Crystal	Space group	System	Method	Remark	Highest phonon wavenumber at q = 0 (without LO–TO splitting) [cm-1]	measured
BiSb3Se6	Pm, monoclinic	-	PET-OMAD-S+D3(BJ) (machine-learned potential)	without LO-TO splitting	201	-
Y5InN6	P2/m	-	PET-OMat-S (machine-learned potential)	without LO-TO splitting	551	-
NbTaC (niobium tantalum carbide)	P2_1/m, monoclinic	-	SevenNet-0 (machine-learned potential)	without LO-TO splitting	636	-
Co2FeSi	Fm-3m	+2.25% biaxial strain in the (001) plane	r2SCAN	without LO-TO splitting	324	-
Zn5S4Te	P3m1, trigonal	-3% [1-100] uniaxial strain, lateral dimensions fixed	r2SCAN	without LO-TO splitting	351	-
Li-Ti-Rh-Pb compound LiTiRhPb	F-43m, cubic	-	PBEsol	without LO-TO splitting	387	-
Mn2AlSi (manganese aluminum silicide)	P4/mmm, tetragonal	-	r2SCAN	doubtful: the cells may be in different spin or electronic states, so their differences needn't come from the stated change; without LO-TO splitting	356	-
LuZr3N4 (lutetium zirconium nitride)	Pm-3m, cubic	-	PBEsol	without LO-TO splitting	518	-
SnSi2Ge3	Cm	+2% biaxial strain in the (001) plane	PBEsol	without LO-TO splitting	432	-
BN	F-43m	+1.5% shear strain between [110] and [001]	GFN1-xTB (tight binding)	without LO-TO splitting	1024	unstrained BN (zinc blende (cubic), F-43m): highest zone-centre phonon = 1056 cm⁻¹ (Raman scattering)
SnSi5 (tin silicide)	P3m1, trigonal	-	GFN1-xTB (tight binding)	without LO-TO splitting	468	-
CoGe2I6	C2/m, monoclinic	-	r2SCAN+rVV10	without LO-TO splitting	178	-